Task: estimate the DFT-LDA result for a (001) slab of ReCoSi₂ [P2₁] (14.0 Å thick film).
Answer: calculated energy band gap 0.00 eV

Task: estimate the rSCAN result for CsSb₂S₄ [P1̄].
Answer: calculated energy band gap 1.65 eV
Experimentally, it has an optical gap of 2.05 eV (at an unstated temperature).

Task: estimate the GGA-PBEsol result for the (010) surface of Sc4AlGaN6 [C2/m] (4.6 Å film).
Answer: calculated energy band gap 0.00 eV

Task: estimate the GGA-PBEsol result for Na2AgCu3Cl6 [P31m].
Answer: calculated energy band gap 0.79 eV

Q: What does HSE06@PBE give for a (010) slab of MgSnO₂ [P2₁/m] (7.1 Å thick film)?
A: The calculated energy band gap is 2.74 eV.

Task: estimate the rev-vdW-DF2 result for LiCaMg₃B₃N₆ [R3̄m].
Answer: calculated energy band gap 2.22 eV

Q: What does GGA-PBEsol give for HfZr₅C₂N₄ [Pm]?
A: The calculated energy band gap is 0.00 eV.

Q: What does GGA-PBE give for a (0001) slab of α-quartz germania (9.6 Å thick film)?
A: The calculated energy band gap is 3.32 eV.
In the lab, bulk GeO2 (hexagonal, quartz type, P3121) shows a band gap of 6.6 eV.

Q: What does PBE0@PBE give for smithsonite (ZnCO3) [R-3c]?
A: The calculated energy band gap is 6.66 eV.

Task: estimate the HSE result for a (101̄0) slab of Al₆As₅P [P31m] (12.0 Å thick film).
Answer: calculated energy band gap 2.27 eV

Task: estimate the PBE0@PBE result for Mg3ZnO4 [R-3m].
Answer: calculated energy band gap 5.66 eV

Q: What does GGA-PBE give for BaCaW2O8 [I-4]?
A: The calculated energy band gap is 4.32 eV.

Task: estimate the HSE06@PBE result for alpha-Ga2O3 [R-3c].
Answer: calculated energy band gap 4.41 eV
When it is measured, the band gap is 5.1 eV (α, corundum).

Q: What does GLLB-SC give for a sheet of Al₂Ga₂Te₂SeS?
A: The calculated energy band gap is 2.72 eV.

Q: What does r2SCAN+D4 give for Bi₂Te₃ (bismuth(III) telluride) [R3̄m]?
A: The calculated energy band gap is 0.74 eV.
When it is measured, the band gap is 0.14 eV (300 K, optical absorption).

Q: What does HSE give for GeSi₅ [C2/m]?
A: The calculated energy band gap is 0.93 eV.

Q: What does GGA-PBE give for ordered Cd₀.₈Hg₀.₂Te [Imm2]?
A: The calculated energy band gap is 0.23 eV.
Experimentally, Cd0.8Hg0.2Te (alloy, F-43m) has a band gap of 1.05 eV (300 K, optical transmission).

Q: What does DFT-LDA give for a (0001) slab of 4H-elemental silver [P6₃/mmc] (7.0 Å thick film)?
A: The calculated energy band gap is 0.00 eV.
In the lab, bulk Ag (Fm-3m) shows a band gap of 0 eV (a metal, no gap).

Q: What does HSE06@PBE give for a (100) slab of ZnSnO₃ (zinc metastannate) [C2/m] (12.6 Å thick film)?
A: The calculated energy band gap is 2.26 eV.
In experiments on ZnSnO3 (phase not stated), the band gap is 3.5 eV (1e+20 carriers per cm³).

Task: estimate the PBEsol+D3 result for a sheet of InS [P63/mmc] (3 layers).
Answer: calculated energy band gap 1.09 eV
Experiment gives bulk InS (orthorhombic, Pnnm) a band gap of 2.07 eV (4.2 K).

Q: What does PW91 give for a (100) slab of W₂Mo [Cmmm] (9.0 Å thick film)?
A: The calculated energy band gap is 0.00 eV.

Q: What does HSE06@PBE give for a (001) slab of MgZr₂O₅ [Cmcm] (10.4 Å thick film)?
A: The calculated energy band gap is 5.32 eV.

Q: What does PBE0 give for Y2Al3InN6 [C2/m]?
A: The calculated energy band gap is 3.25 eV.

Task: estimate the HSEsol result for BaPbS₂ [P2₁/c].
Answer: calculated energy band gap 2.21 eV

Q: What does GGA-PBE give for the (100) surface of PbSiGe2 [Pmn21] (6.3 Å film)?
A: The calculated energy band gap is 0.00 eV.

Q: What does HSE03 give for SnF₂ (tin(II) fluoride) [P4₁2₁2]?
A: The calculated energy band gap is 4.03 eV.

Q: What does HSE06@PBE give for 3C-SiC [F-43m]?
A: The calculated energy band gap is 2.30 eV.
Measurements on it find a band gap of 2.2 eV (3C, bulk).

Q: What does HSE give for a (100) slab of HfO₂ (hafnia) [P4₂/nmc] (10.8 Å thick film) (remark: doubtful: the cells may differ in a second way, such as a distortion that only some of them made, so their differences needn't come from the stated change)?
A: The calculated energy band gap is 5.45 eV.
Measurements on bulk HfO2 (P21/c) find a band gap of 5.9 eV.

Q: What does HSE06@PBE give for the (001) surface of Na4SnS4 [P-421c] (14.0 Å film)?
A: The calculated energy band gap is 3.00 eV.
When bulk Na4SnS4 (tetragonal, second modification) is measured, the band gap is 3.25 eV.

Q: What does HSE06@PBE give for rutile stannic oxide?
A: The calculated energy band gap is 2.79 eV.
Experimentally, it has a band gap of 3.5 eV (rutile).

Q: What does HSE03 give for NaBaP [P-62m]?
A: The calculated energy band gap is 1.31 eV.

Q: What does HSEsol give for ordered PdTe₀.₅S₁.₅ [P2₁]?
A: The calculated energy band gap is 0.00 eV.